DFT results

Experimentally, unstrained CuCl (P63mc) has a volume of 21.25 Å³/atom (diffraction). We ran PBE on wurtzite CuCl in P63mc (+0.5% biaxial strain in the (0001) plane) and found that its volume is 20.2 Å³/atom. We ran MACE-MPA-0 (machine-learned potential) on CoRhRuTa in Pmmm, orthorhombic (pressure: 7.5 GPa) and found that its volume is 13.7 Å³/atom. We ran PBE+D3(BJ) on ReWS2Se2 in Pm, monoclinic and found that its volume is 18.6 Å³/atom. We ran PBE on Cd6TeS2Se3 in Cm, monoclinic and found that its volume is 27.8 Å³/atom. When Cu2AuCl3 in P3m1, trigonal is calculated with PBEsol, the volume is 19.8 Å³/atom. When MoWS3Te in P3m1, trigonal is calculated with LDA, the volume is 18.5 Å³/atom. When TaSbO5 in Pm, monoclinic is calculated with MACE-MPA-0+D3(BJ) (machine-learned potential) (remark: doubtful), the volume is 14.1 Å³/atom. When ZnSnCd2O4 in Pm, monoclinic ((001) biaxial strain, ε = +1.2%) is calculated with MACE-MPA-0+D3(BJ) (machine-learned potential), the volume is 15.2 Å³/atom. We ran r2SCAN on ZrTaNb4N6 in C2/m and found that its volume is 11.0 Å³/atom. Experimentally, SnCu3 (Pmmn) at ambient pressure has a volume of 14.05 Å³/atom (diffraction). When SnCu3 in Pmmn, orthorhombic (pressure: 6 GPa) is calculated with PBE, the volume is 13.9 Å³/atom. We ran PBEsol on Ni2HfSi2 in I4/mmm, tetragonal ((100) biaxial strain, ε = +2%) and found that its volume is 13.5 Å³/atom. When Mg4Sb2BrCl in P2/m, monoclinic is calculated with PBE (remark: doubtful: the cells may differ in a second way, such as a distortion that only some of them made, so their differences needn't come from the stated change), the volume is 32.1 Å³/atom. Experimentally, unstrained Sc2Si2O7 (C2/m) has a volume of 11.47 Å³/atom (diffraction). When thortveitite (scandium pyrosilicate) ((001) biaxial strain, ε = +1%) is calculated with PET-OMat-S+D3(BJ) (machine-learned potential), the volume is 11.7 Å³/atom. When epsilon-Hf3N2 ((0001) biaxial strain, ε = +2%) is calculated with rev-vdW-DF2, the volume is 14.2 Å³/atom. When LaLuO3 (lanthanum lutetium oxide) in R-3c, rhombohedral (pressure: 8 GPa) is calculated with PBEsol, the volume is 13.8 Å³/atom. We ran LDA on FeTi2La3O9 in P4/mmm, tetragonal (pressure: 16 GPa) and found that its volume is 10.6 Å³/atom.